Computed values

We ran r2SCAN+DMFT at 600 K with a fixed double counting on FeIr3 (space group Pm-3m) and found that its resistivity change with the assumed scattering rate scaled by 0.1 is 75 %.
We ran r2SCAN, for the best-conducting or the mean polarisation on orthorhombic ScNb$_{3}$C$_{4}$ (space group #65) (remark: above a zero of ε1 at 1.59 eV that is too damped to count) and found that its first plasmon energy E$_{p}$ (best-conducting or mean polarisation) is 22.42 eV.
We ran DFT-PBEsol on Ir3S8 (space group R-3) and found that its computed energy gap is 0.0 eV.
When AlGeO3 (space group P-31m) is calculated with r2SCANh, the magnetic moment is 0.0 μ_B/atom.
When orthorhombic Ca$_{2}$IrPdP$_{2}$ (space group #26) is calculated with DFT (r2SCAN), the ΔH$_{f}$ is -1.1 eV/atom.
We ran anisotropic Eliashberg theory in PBEsol on orthorhombic Ba$_{2}$AuIn$_{5}$ (space group #38) and found that its anisotropic Eliashberg T$_{c}$ is 0.4 K.
We ran DFT (r2SCAN) on MoCo3 (space group P-6m2) and found that its magnetic moment is 0.0 μ_B/atom.
When a (10$\bar{1}$) slab of monoclinic AcSiS$_{3}$ (space group #14) is calculated with DFT (r2SCAN), the γ$_{surf}$ is 0.5 J/m2.
When cubic AgAuCd$_{2}$ (space group #225) is calculated with DFT (r2SCAN), the calculated density is 11.73 g/cc, the energy above the lowest-energy combination of other phases is 6 meV per atom and the density of states at the Fermi level is 0.24 per eV per atom.
We ran DFT (r2SCAN) on a (110) slab of tetragonal Cd$_{2}$SnGeP$_{4}$ (space group #82) and found that its γ$_{surf}$ is 0.7 J/m2.
We ran DFT (r2SCAN) on Zr2InC MAX phase (space group P63/mmc) and found that its mean atomic volume is 18 Å^3/atom.
When ZrNbO4F (space group Pmma) is calculated with hybrid DFT (HSE06), the magnetic moment is 0.0 μ_B/atom.
We ran r2SCAN, harmonic on NbPt6Ga (space group P4/mmm) and found that its min. optical phonon freq. at Γ (DFT-r2SCAN, neg. if imag.) is 73 cm-1, its max. phonon frequency at q = 0 (r2SCAN, without NAC) is 211 cm-1, its lowest r2SCAN phonon frequency at zone-boundary points q = G/2 (negative if imaginary) is 26 cm-1, its r2SCAN imaginary soft-mode frequency (most negative value, 0 if none) is 0 cm-1, its maximum phonon frequency (r2SCAN) is 215 cm-1 and its ⟨ω$_{ph}$⟩ (r2SCAN) is 121 cm-1.
When Y3CuGeSe7 (space group P63) is calculated with AMSET without the carriers' screening of phonons (r2SCAN's bands fitted to HSE06's, with spin-orbit coupling), the Fröhlich scattering fraction for electrons in the impurity-free crystal at 900 K is 91 %, the AMSET peak σS² along the most favourable axis divided by σS² along the least favourable axis at equal n-type doping and 900 K is 4.3, the peak n-type thermoelectric power factor S²σ at 900 K along the most favorable axis, from AMSET is 10.6 μW/(cm K²), the electrical conductivity σ calculated with AMSET for 10¹⁹ cm⁻³ electron doping at 900 K is 11 S/cm and the AMSET-calculated mobility at 900 K for an electron concentration of 10¹⁹ cm⁻³ is 7 cm²/(V s).
When monoclinic BiInS$_{4}$ (space group #10) is calculated with r2SCAN+rVV10, the shear modulus is 16 GPa and the tensile modulus is 42 GPa.
We ran G0W0@r2SCAN on Cu3Au-type Zr$_{3}$In and found that its τ$_{e}$ at 2 eV (G₀W₀) is 3.9 fs, its G0W0 electron inelastic scattering length at 2 eV is 1.94 nm, its G0W0 electron inelastic scattering length at 5 eV is 0.5 nm, its G0W0 hole lifetime at 2 eV is 3.4 fs and its inelastic mean free path (IMFP) of 2 eV holes from G₀W₀ is 0.9 nm.
We ran rev-vdW-DF2 on monoclinic titanium trisulfide (space group #11) and found that its calculated density is 3.25 g/cc and its energy above the lowest-energy combination of other phases is -40 meV per atom. In the lab, it shows a density of 3.22 g/cm³ (pycnometry).
When SrMg5Si2 (space group Immm) is calculated with DFT (r2SCAN), the calculated density is 2.40 g/cc, the energy above the lowest-energy combination of other phases is 36 meV per atom, the cohesive energy per atom is 2.68 eV/atom and the density of states at the Fermi level is 0.27 per eV per atom.
When cubic ZrFe$_{4}$Al (space group #216) is calculated with r2SCAN, from the optical spectrum, the plasma frequency ω$_{p}$ of the free electrons is 3.24 eV.
When rhombohedral Gd$_{3}$CuO$_{6}$ (space group #148) is calculated with r2SCAN+U, the shear modulus is 47 GPa and the tensile modulus is 125 GPa.
We ran DFT (r2SCAN) on the (10-1) surface of LiNd2S3 (space group C2/m) and found that its γ$_{surf}$ is 0.5 J/m2.
When rhombohedral NaInSe$_{2}$ (space group #166) is calculated with ensemble Monte Carlo (on r2SCAN's valleys corrected by HSE06), the electron peak velocity v$_{peak}$ is 0.94 10⁷ cm/s, the E-field to attain 90% of max. electron velocity is 100 kV/cm, the μ$_{e}$ along the field (Monte Carlo) is 100 cm²/(V s), the average electron energy at 100 kV/cm is 0.122 eV, the mean electron velocity over the first 50 nm of travel (E = 100 kV/cm) is 0.81 10⁷ cm/s and the electron drift velocity under an applied field of 100 kV/cm is 0.84 10⁷ cm/s.
When orthorhombic Ca$_{2}$HfO$_{4}$ (space group #55) is calculated with DFT (r2SCAN), the ε$_{∞}$ (r2SCAN) is 3.74.
When a (150) slab of orthorhombic SrPdIn$_{4}$ (space group #63) is calculated with DFT (r2SCAN), the γ$_{surf}$ is 0.7 J/m2.
When monoclinic AgCdInS$_{3}$ (space group #8) is calculated with G0W0@r2SCAN, with spin-orbit coupling where it matters, averaged at 300 K, over all directions, the average effective mass of holes in one-shot GW is 0.838 mₑ.
We ran isotropic Eliashberg theory in PBEsol on trigonal InSb$_{4}$Te$_{7}$ (space group #164) and found that its superconducting transition temperature from isotropic Eliashberg theory is 1.3 K.
We ran r2SCAN+rVV10 on tetragonal AuBi$_{2}$ (space group #139) and found that its transport spin polarisation P$_{t}$ (negative for minority spin) is 0.00 %, its rms Fermi velocity is 10.17 10⁵ m/s, its minimum plasma energy ħω_p over all directions is 6.65 eV, its resistivity × mean free path (ρλ) is 9.2 10⁻¹⁶ Ω m², its ρλ figure of merit along the optimum axis is 8.4 10⁻¹⁶ Ω m² and its product of bulk resistivity and mean free path along the least favourable axis is 11.4 10⁻¹⁶ Ω m².
When monoclinic digallium tritelluride (space group #9) is calculated with r2SCANh, the computed energy gap is 1.4 eV. Experimentally, Ga2Te3 (F-43m) has a band gap of 1.1 eV (298 K).
When the (001) surface of NiPdSi2 (space group P21/m) (no spin) is calculated with DFT (r2SCAN), the electron work function is 4.6 eV.
We ran DFT (r2SCAN) on hexagonal YCo$_{6}$P$_{4}$ (space group #187) and found that its shear modulus is 106 GPa and its tensile modulus is 271 GPa.
When orthorhombic Sc$_{3}$AsSe$_{2}$ (space group #71) is calculated with DFT (r2SCAN), the resistivity × mean free path (ρλ) is 14.4 10⁻¹⁶ Ω m², the ρλ figure of merit along the optimum axis is 11.8 10⁻¹⁶ Ω m², the product of bulk resistivity and mean free path along the least favourable axis is 18.4 10⁻¹⁶ Ω m² and the transport spin polarisation P$_{t}$ (negative for minority spin) is 0.00 %.
We ran r2SCANh on scheelite-type PbWO4 (space group I41/a) and found that its computed energy gap is 4.4 eV. Measurements on it find an optical gap of 4.3 eV (exciton peak from polarized reflectivity).